Simulation summary

According to PET-MAD-S 1.6 (machine-learned potential), cubic RuGe (Pm-3m) has a formation energy per atom of -0.23 eV atom⁻¹.
According to LDA, trigonal LaCeCu2Si2 (P-3m1) (1:1 superlattice) has a net magnetic moment μ of 0.07 Bohr magnetons per atom.
According to PBEsol, cubic LuLa3O (Pm-3m) has an average DOS within approximately ±0.4 eV of the Fermi level of 0.925 states/eV per atom.
At the PBEsol level, cubic Mg3ZnS4 (P-43m) shows a median photon energy hν for optical transitions of 6.599 eV.
At the HSE06+BSE level, tetragonal SrCaTi2O6 (P4/mmm) (1:1 superlattice) shows a median photon energy hν for optical transitions of 6.004 eV.
At the HSE06+D3(BJ) level, NbTe2 (P-6m2) (remark: doubtful: it includes the strain energy of another functional's geometry) shows a formation energy per atom of -0.51 eV atom⁻¹.
According to PBEsol, A15 trivanadium silicide (Pm-3n) has a formation energy per atom of -0.52 eV atom⁻¹. Experiment gives V3Si (Pm-3n) a formation enthalpy of -154.9 kJ/mol (cubic).
According to r2SCAN, rhombohedral Sc2GeS (R-3m) has an average DOS within approximately ±0.4 eV of the Fermi level of 0.306 states/eV per atom.
At the PET-MAD-S 1.6 (machine-learned potential) level, orthorhombic LaCuAuGaGe (Imm2) (1:1 superlattice) shows a V/N of 19.3 Å³ per atom.
At the LAK level, tetragonal ScTi3P2 (I4mm) (remark: doubtful: it includes the strain energy of another functional's geometry) shows a formation energy per atom of -1.06 eV atom⁻¹.
According to SevenNet-l3i5 (machine-learned potential), tetragonal LaPt4 (I4/mmm) has a formation energy per atom of -0.64 eV atom⁻¹.
According to HSE06, rhombohedral ZnHfO3 (R3c) (remark: doubtful: two programs disagree under PBEsol) has a V/N of 11.5 Å³ per atom.
According to PET-OMat-S (machine-learned potential), tetragonal Ba2MoWO8 (I-4) (1:1 superlattice) has a Debye temperature Θ_D from the average sound velocity of 264.0 K.
At the LDA level, wurtzite cadmium telluride (P6_3mc) shows a V/N of 32.6 Å³ per atom. In the lab, CdTe (F-43m) shows a volume of 34.01 Å³/atom (diffraction).
According to r2SCAN, tetragonal Ga2Se2S (I4_1md) has a V/N of 27.6 Å³ per atom.
At the r2SCAN level, trigonal ZrTiMo2Mg2C2 (P3m1) (1:1 superlattice) shows a formation energy per atom of -0.29 eV atom⁻¹.